[GGA-PBE] hexagonal LaBr3 (P63/m): cell volume per atom = 32.3 Å3/atom; vs experiment: volume 30.98 Å³/atom (diffraction)
[MACE-MPA-0 (machine-learned potential)] IrNiSi2 (Pmm2): formation enthalpy = -0.50 eV atom⁻¹
[BLYP] bcc Fe (Im-3m), (110) surface, 8.0 Å film: density of states N(E) averaged over approximately EF ± 0.2 eV = 1.046 states/eV per atom, spin polarisation near the Fermi level = -53.39 %, max. atomic spin moment ms = 2.749 Bohr magnetons
[GGA-PBEsol] MgZnO2, (001) film, about 11 Å thick, with Hg for the outermost Zn: mean nearest-neighbour (NN) spacing = 2.094 Å, vertical distance between the top and bottom atoms = 10.13 Å, substituent–host NN distance in the slab = 2.158 Å
[PBE+D3(BJ)] GeSiO4 (C2): cell volume per atom = 15.3 Å3/atom
[MACE-MPA-0 (machine-learned potential)] Ta2NbN3 (R32): cell volume per atom = 10.9 Å3/atom
[GGA-PBEsol] TaNbC2 (R-3m), (11-20) surface, 4.7 Å film: surface energy γ = 3.65 J/m^2
[DFT-LDA] tetragonal tungsten disilicide (I4/mmm), (110) surface, slab thickness = 6.8 Å: surface energy γ = 2.59 J/m^2
[GGA-PBEsol] IrNiSi (P-62m): cell volume per atom = 12.1 Å3/atom
[PBEsol+D3(BJ)] MgZn4Se5 (Cm): effective mass of electrons = 0.11 m_0
[GGA-PBE] spinel germanium nitride: effective mass of electrons = 0.18 m_0
[EAM (force field)] Fe3Co2 (R-3m), (0001) surface, slab thickness = 8.2 Å: surface energy γ = 2.18 J/m^2
[PW91] TaWN2 (Pmm2): density of states N(E) averaged over approximately EF ± 0.4 eV = 0.378 states/eV per atom
[r2SCAN+rVV10] IrCoSi2 (P2_1), (001) surface, slab thickness = 4.6 Å: work function = 4.78 eV
[PBE+D3(BJ)] W3MoSe6Te2 (P3m1), neutral Se antisite on the Te site (site 1 of 2), 36-atom simulation cell: average nearest-neighbor outward relaxation at the defect site = -0.042 Å, maximum host-atom displacement = 0.043 Å
[LAK] high-temperature tetragonal niobium oxyphosphate: direction-averaged hole mass mh (harmonic mean) = 2.017 m_0